As measured, undoped MgMoO4 (C2/m) has a band gap of 4.97 eV (single crystal, optical absorption edge). We ran HSE06 on Si substituting for O (next to 1 Mg and 2 Mo) in wolframite-type MgMoO4 [P2/c] (1 in 16) and found that its calculated largest energy gap near the Fermi level is 1.482 eV, its calculated gap between the highest occupied and lowest unoccupied levels is 1.482 eV and its cell spin magnetic moment is 0.000 μ_B.
We ran r²SCAN on the (1 1 0) face of Ti2TaFe intermetallic [No. 123] (8.4 Å thick) and found that its mean nearest-neighbour (NN) spacing is 2.519 Å, its film thickness (nucleus to nucleus) is 6.299 Å and its minimum interatomic distance is 2.387 Å.
We ran r²SCAN+D3(BJ) on a sheet of V2Sn2S5Se3 [Cm] (2 layers) and found that its mean nearest-neighbour (NN) spacing is 2.452 Å, its thickness d from the bottommost to the topmost atom is 8.916 Å and its mean interlayer spacing ⟨d⟩ is 5.915 Å.
When the (0001) face of D024 Pt3Ti (11.2 Å thick) is calculated with optB86b-vdW, the density of states within about 0.2 eV of the Fermi energy is 0.591 states/eV per atom.
We ran r²SCAN+D3(BJ)-ATM on a sheet of Pd3V2S8 [P-3m1] (3 layers) and found that its cleavage energy is 0.41 J/m^2.
We ran HSE06 on the neutral palladium self-interstitial (Pd_i) in YPtPdIn intermetallic [No. 186] (32-atom supercell, referenced to the pure elements) (remark: doubtful: it includes the strain energy of another functional's geometry) and found that its E_form is -0.43 eV.
When a germanium-for-aluminum substitution (GeAl) in La2Ir4AlSn3 intermetallic [No. 115] (sublattice concentration 1/4) is calculated with PET-OMAD-S (machine-learned potential), the ΔE_sub is 0.32 eV.
When the (1 1 0) face of CoPdNi2 intermetallic [No. 123] (3.6 Å thick) is calculated with PBEsol (remark: doubtful), the near-EF spin polarization is -72.92 %.
When a neutral Se-on-Mg antisite in MgCdZnSe3 [Cm] (36-atom cell) is calculated with SOGGA11-X, the calculated largest energy gap near the Fermi level is 4.049 eV and the calculated gap between the highest occupied and lowest unoccupied levels is 4.049 eV.
When RhAgAuZn3 [I4/mmm] is calculated with PET-OMAD-S (machine-learned potential), the isotropic aggregate VS is 1.886 km/s and the Debye temperature (elastic) is 259.4 K.
When Hf3Li4Pb4Rh4Ti [No. 215] is calculated with LAK (remark: doubtful), the conduction-band effective mass is 2.82 m0.
We ran PBEsol on the (10-10) face of zirconium iron silicide Zr2Fe3Si [No. 194] (12.8 Å thick) and found that its surface formation energy is 2.70 J/m^2.
We ran MACE-MPA-0 (machine-learned potential) on WRu4Al3 intermetallic [No. 139] and found that its average volume per atom is 14.0 Å³/atom.
When TaCu3Zn2 intermetallic [No. 123] is calculated with vdW-DF-C09, the density of states within about 0.4 eV of the Fermi energy is 0.413 states/eV per atom.
When Au2Cu2SnBi intermetallic [No. 107] is calculated with r²SCAN+rVV10, the average volume per atom is 18.8 Å³/atom.
When a strontium-for-vanadium substitution (Sr_V) in CsCl-type RuV (sublattice concentration 1/16) is calculated with PBEsol, the ΔE_sub is 3.44 eV.
We ran HSE12s on the (100) surface of WCr5 [C2/m] (8.6 Å film) and found that its density of states within about 0.2 eV of the Fermi energy is 0.557 states/eV per atom.
When a barium-for-rubidium substitution (BaRb) in rubidium potassium palladium bromide RbKPdBr4 [No. 47] (sublattice concentration 1/8) is calculated with PBEsol, the ΔE_sub is -1.98 eV.
We ran r²SCAN on a ruthenium-for-bismuth substitution (RuBi) in skippenite (Bi2Se2Te) [No. 166] (sublattice concentration 1/14) (remark: doubtful) and found that its largest local magnetic moment (spin contribution) is 0.561 μ_B.
When S3Se3TiZr2 [No. 8] is calculated with HSE06+D3, the calculated energy band gap is 0.84 eV.
We ran PBEsol on the (0 1 0) face of CdSe4TeZn4 [No. 44] (8.2 Å thick) and found that its surface formation energy is 0.36 J/m^2.
We ran PET-OMat-S (machine-learned potential) on a neutral B-on-P antisite (site 6 of 6) in InAl3B2P6 [P1] (24-atom cell, from the pure elements) and found that its E_form is 2.02 eV.
When the (1 1 0) face of As2BK3 [No. 15] (12.6 Å thick) is calculated with r²SCAN, the CBM depth below vacuum is 1.31 eV.
When the (1 1 0) face of FeZn intermetallic [No. 123] (7.1 Å thick) is calculated with PBEsol, the work function is 4.42 eV.